{"formula": "K₂TaNbO₆ (potassium tantalum niobium oxide)", "sg": "Imm2", "case": "+2% biaxial strain in the (010) plane, other dimensions held", "xc": "r²SCAN", "average distance from each atom to its closest neighbor [Å]": 2.082, "shortest O nearest-neighbour distance [Å]": 1.881, "maximum distance from O to its first-shell neighbors [Å]": 2.229}
{"formula": "LiNi2Au9", "sg": "P-3m1", "xc": "HSE", "volume [A^3/atom]": 16.0}
{"formula": "Cd₃ZnSeTe₃", "sg": "R3m", "case": "-2.25% biaxial strain in the (10-10) plane", "xc": "SevenNet-0 (machine-learned potential)", "remark": "without LO-TO splitting", "highest optical phonon frequency at Γ [cm⁻¹]": 194}
{"formula": "Cu₂InGaSe₂Te₂", "sg": "C2", "case": "-1.5% biaxial strain in the (001) plane", "xc": "r²SCAN", "E(ε) − E(0) [meV atom⁻¹]": 3.929, "mean in-plane normal stress in the tension-positive convention [GPa]": -1.633}
{"formula": "intermetallic YCu₄Ag", "sg": "F-43m", "case": "on the lattice of YPd4Ag", "xc": "PET-OMat-S (machine-learned potential)", "remark": "without LO-TO splitting", "highest optical phonon frequency at Γ [cm⁻¹]": 176}
{"formula": "HfZrTiS₆ (hafnium zirconium titanium sulfide)", "sg": "P3m1", "case": "+0.75% uniaxial strain along [11-20]", "xc": "HISS", "remark": "doubtful: the cells may differ in a second way, such as a distortion that only some of them made, so their differences needn't come from the stated change", "calculated minimum direct energy gap [eV]": 1.644}
{"formula": "Mn4Pd3Ni", "sg": "P4/mmm", "xc": "PET-OMat-S (machine-learned potential)", "E_form [eV atom⁻¹]": -0.16}
{"formula": "ZrMo₃CN₃", "sg": "P3m1", "xc": "SevenNet-l3i5 (machine-learned potential)", "incompressibility [GPa]": 356}
{"formula": "ferroelectric LiTaO₃", "sg": "R3c", "case": "+3% uniaxial strain along [0001], other dimensions held", "xc": "r²SCAN", "minimum optical phonon frequency ω_min at the Γ point (imaginary modes negative) [cm⁻¹]": 144.0}
{"formula": "W₂MoSi (tungsten molybdenum silicide)", "sg": "P4₂/mmc", "xc": "GGA-PBEsol", "E_form [eV atom⁻¹]": -0.20}
{"formula": "intermetallic W₈Hg", "sg": "I4/mmm", "xc": "HSE", "volume [A^3/atom]": 16.3}
{"formula": "CsNbCl₆ (cesium niobium chloride)", "sg": "R-3", "case": "at 6 GPa", "xc": "r²SCAN", "volume [A^3/atom]": 23.7}
{"formula": "SnGe₁₂Si₃", "sg": "P3m1", "xc": "PET-MAD-S 1.6 (machine-learned potential)", "minimum optical phonon frequency ω_min at the Γ point (imaginary modes negative) [cm⁻¹]": 29.39}
{"formula": "ZrPtGa2", "sg": "Cmcm", "xc": "HSE", "incompressibility [GPa]": 156}
{"formula": "Cd₂MgHg₂ZnS₆", "sg": "Cm", "xc": "GGA-PBEsol", "E_form [eV atom⁻¹]": -0.64}
{"formula": "Ta5Rh", "sg": "P4/mmm", "xc": "r²SCAN", "D(E) averaged from about 0.4 eV below to about 0.4 eV above E_F [states/eV per atom]": 0.789}
{"formula": "intermetallic ZrNb₃", "sg": "Fm-3m", "xc": "HSE", "D(E) averaged from about 0.2 eV below to about 0.2 eV above E_F [states/eV per atom]": 1.323, "average electron speed at the Fermi level [10⁵ m/s]": 5.487}
{"formula": "Hg2Zn4S5Se", "sg": "R3m", "case": "+1% biaxial strain in the (0001) plane", "xc": "HSE", "unit-cell parameter a [Å]": 4.016, "c lattice constant [Å]": 58.49, "ρ_calc [g/cm³]": 5.501, "average distance from each atom to its closest neighbor [Å]": 2.390, "shortest Se nearest-neighbour distance [Å]": 2.463, "maximum distance from Se to its first-shell neighbors [Å]": 2.636}
{"formula": "Th₂NSbO", "sg": "P3m1", "xc": "SevenNet-0 (machine-learned potential)", "E_form [eV atom⁻¹]": -2.17}
{"formula": "CdZnS₂ (cadmium zinc sulfide)", "sg": "P3m1", "case": "-1% biaxial strain in the (0001) plane", "xc": "DD-PBE0", "calculated E_gap [eV]": 2.49}
{"formula": "YCu₂Si₂ (yttrium copper silicide)", "sg": "I4/mmm", "xc": "vdW-DF3-opt2", "remark": "without LO-TO splitting", "highest optical phonon frequency at Γ [cm⁻¹]": 453}
{"formula": "ScAlBi₂O₆ (scandium aluminum bismuth oxide)", "sg": "Cm", "xc": "GGA-PBEsol", "electron band mass [m_0]": 0.92}
{"formula": "MgZn₃Te₄ (magnesium zinc telluride)", "sg": "Pm", "xc": "r²SCAN", "unit-cell parameter a [Å]": 7.203, "cell parameter along the b axis [Å]": 4.367, "c lattice constant [Å]": 7.598, "ρ_calc [g/cm³]": 5.078, "average distance from each atom to its closest neighbor [Å]": 2.664, "angle β between the conventional lattice vectors a and c [degrees]": 90.03}
{"formula": "intermetallic Cr₂IrAu₅", "sg": "I4/mmm", "xc": "LDA", "remark": "doubtful: it includes the strain energy of another functional's geometry", "E_form [eV atom⁻¹]": 0.27}
{"formula": "HfSiSe4", "sg": "I41/amd", "xc": "r2SCAN+D3(BJ)", "remark": "without LO-TO splitting", "highest optical phonon frequency at Γ [cm⁻¹]": 479}
{"formula": "LiAlO₂ (lithium aluminum oxide)", "sg": "I-42d", "xc": "MACE-MPA-0+D3(BJ) (machine-learned potential)", "remark": "without LO-TO splitting", "highest optical phonon frequency at Γ [cm⁻¹]": 745}
{"formula": "Al₂Ga₂GeO₈", "sg": "C2/m", "xc": "GGA-PBEsol", "E_form [eV atom⁻¹]": -2.31}
{"formula": "Fe3Si", "sg": "Fm-3m", "xc": "HSE", "remark": "doubtful: the run may have ended in a false, metastable or unconverged electronic or spin state", "maximum local spin moment [Bohr magnetons]": 2.985, "observed": "ordered moment 1.35 μB (DO3 ordered, for Fe, polarized neutron diffraction)"}
{"formula": "NbAg2Au2", "sg": "Cm", "xc": "PET-OMat-S (machine-learned potential)", "E_form [eV atom⁻¹]": 0.07}
{"formula": "Ag2Au2SnSb", "sg": "P4mm", "xc": "GGA-PBEsol", "elastic stiffness constant C33 [GPa]": 139.2, "elastic stiffness constant C44 [GPa]": 20.66, "ν_VRH": 0.396, "longitudinal wave velocity of the polycrystalline aggregate [km/s]": 3.356, "polycrystalline transverse sound velocity [km/s]": 1.391, "Debye temperature from elastic constants [K]": 172.8}
{"formula": "In3SbSe2", "sg": "I4/mmm", "case": "+2.4% uniaxial strain along [110]", "xc": "r²SCAN", "volume [A^3/atom]": 26.5}
{"formula": "Au₄SnSiS₆", "sg": "Cm", "xc": "GGA-PBEsol", "remark": "without LO-TO splitting", "highest optical phonon frequency at Γ [cm⁻¹]": 515}